Q: What does LAK give for the As_Si defect in A15 Mo₃Si (sublattice concentration 1/8) (remark: doubtful: it includes the strain energy of another functional's geometry)?
A: The energy of substitution is 1.05 eV.

Task: estimate the DFT-PBEsol result for Hf₂GeSiO₈ [No. 82] (remark: doubtful).
Answer: hole effective mass (harmonic mean over directions) 1.408 m₀

Task: estimate the PET-MAD-S 1.6+D3(BJ) (machine-learned potential) result for MgCd₂Te₃ [No. 119].
Answer: mean atomic volume 34.0 A^3/atom

Q: What does DFT-HSE06 give for Na₂AgCu₃Cl₆ [No. 157]?
A: The calculated E_gap is 2.60 eV.

Q: What does HSE06@PBE give for an atomically thin sheet of WMoSe₄ [No. 59] (2-layer-thick film)?
A: The calculated E_gap is 1.78 eV.
Measurements on Mo0.5W0.5Se2 (monolayer, P63/mmc) find an optical gap of 1.65 eV (monolayer, 12 K, photoluminescence).

Q: What does DFT (LDA) give for an InAlS₃(101̄0) slab [No. 148] (slab thickness = 5.5 Å)?
A: The calculated minimum direct band gap is 1.605 eV.

Task: estimate the DFT-PBE result for an alpha-quartz GeO₂(0001) slab (slab thickness = 9.6 Å).
Answer: IP 8.25 eV

Task: estimate the DFT-r2SCAN result for MgHgTe₂ [No. 160].
Answer: lattice parameter along the a axis 4.622 Å and lattice parameter c 22.44 Å